DFT results

When ScN (Fm-3m) is measured, the bulk modulus is 221 GPa (powder, synchrotron XRD in a diamond anvil cell to 53.9 GPa).
Task: estimate the PET-MAD-S 1.6 (machine-learned potential) result for B1 scandium mononitride.
Answer: B_0 202 GPa

Task: estimate the MACE-MPA-0 (machine-learned potential) result for Pd2Ni2SiGe3 in Pm (+1% biaxial strain in the (001) plane).
Answer: mean atomic volume 14.7 Å3/atom

Q: What does GGA-PBEsol give for a sheet of GeS?
A: The cell parameter a is 3.752 Å, the mean NN distance is 2.379 Å and the vertical distance between the top and bottom atoms is 2.407 Å.

Q: What does GGA-PBE give for PtS4Ta in P2/m, monoclinic (remark: doubtful: it includes the strain energy of another functional's geometry)?
A: The enthalpy of formation is -0.56 eV atom⁻¹.

Experiment gives MgTe (P63mc) a volume of 32.42 Å³/atom (diffraction).
Task: estimate the GGA-PBEsol result for wurtzite magnesium telluride in P63mc, hexagonal.
Answer: mean atomic volume 33.4 Å3/atom

In the lab, CaRuO3 (Pnma) shows a volume of 11.29 Å³/atom (diffraction).
Q: What does GGA-PBEsol give for cubic perovskite calcium ruthenium trioxide?
A: The mean atomic volume is 11.6 Å3/atom.

As measured, Cu (Fm-3m) has a shear modulus of 48 GPa (bulk), a Young's modulus of 123 GPa (approximate value), a C11 of 166.1 GPa (single crystal), a C12 of 122.5 GPa (fcc, single crystal, 298 K), a C44 of 75 GPa (from elastic measurements) and a Poisson's ratio of 0.35 (fcc).
Task: estimate the GGA-PBEsol result for fcc copper (remark: doubtful).
Answer: G_VRH 61.58 GPa, E_Hill 165.3 GPa, elastic stiffness constant C11 216.8 GPa, elastic stiffness constant C12 153.9 GPa, elastic stiffness constant C44 96.33 GPa and Voigt-Reuss-Hill Poisson ratio ν_VRH 0.342

Q: What does GGA-PBE give for a two-dimensional structure of InSbSeTe2 (remark: doubtful)?
A: The harmonic average of the effective mass of holes over crystal directions is 0.393 mₑ.